First-principles data

We ran MACE-MPA-0 (machine-learned potential) on hexagonal ordered Ta0.5Nb0.5N in P-6m2 (6 GPa) and found that its average volume per atom is 10.8 Å3/atom.
When unstrained WSe2 (P63/mmc) is measured, the volume is 20.26 Å³/atom (diffraction). We ran PET-OMAD-S+D3(BJ) (machine-learned potential) on 2H-WSe2 in P63/mmc ((0001)-plane biaxial strain: +4.5%) and found that its average volume per atom is 20.1 Å3/atom.
We ran GFN1-xTB (tight binding) on trigonal TiMoS2Se2 in P3m1 (uniaxial strain ε = +1.5% along [11-20]) (remark: doubtful: it relaxed to a cell whose proportions differ from the given one's by over 8%) and found that its average volume per atom is 18.8 Å3/atom.
We ran DFT (PBEsol) on rhombohedral ordered Sc0.75Al0.25N in R-3m ((10-10)-plane biaxial strain: +1.5%) and found that its average volume per atom is 10.7 Å3/atom.
When tetragonal ThRu2Ge2 in I4/mmm is calculated with AM05, the average volume per atom is 17.8 Å3/atom.
We ran SevenNet-l3i5 (machine-learned potential) on orthorhombic SrGa2In2 in Imm2 and found that its average volume per atom is 25.9 Å3/atom.
When Pb4SSeTe2 in C2/m (+1.5% uniaxial strain along [100]) is calculated with DFT (LDA), the average volume per atom is 29.4 Å3/atom.
When rhombohedral PbGeSi4N8 in R3m is calculated with DFT (PBE), the average volume per atom is 9.9 Å3/atom.
When Tl2LiScF6 in Fm-3m (at 6 GPa) is calculated with DFT (LDA), the average volume per atom is 12.4 Å3/atom.
We ran DFT (PBEsol) on antiperovskite Fe3NiN (uniaxial strain ε = +0.75% along [110]) and found that its average volume per atom is 10.4 Å3/atom.
We ran DFT (LDA) on HfTi3N4 in Pm-3m and found that its average volume per atom is 9.8 Å3/atom.
We ran PET-OMAD-S (machine-learned potential) on tetragonal GaGe in I-4m2 and found that its average volume per atom is 18.1 Å3/atom.
We ran PET-OMAD-S (machine-learned potential) on trigonal YScInN3 in P3m1 (uniaxial strain ε = -2% along [0001]) and found that its average volume per atom is 12.5 Å3/atom.
When BaFe2P2Br2 in C2/m is calculated with MACE-MPA-0 (machine-learned potential), the average volume per atom is 23.3 Å3/atom.
We ran MACE-MPA-0 (machine-learned potential) on monoclinic CoNiCuAl3 in Pm ((010)-plane biaxial strain: -2.25%) and found that its average volume per atom is 12.0 Å3/atom.
We ran DFT (r2SCAN) on tetragonal ordered Sn0.5Ge0.5 in I-4m2 and found that its average volume per atom is 23.1 Å3/atom.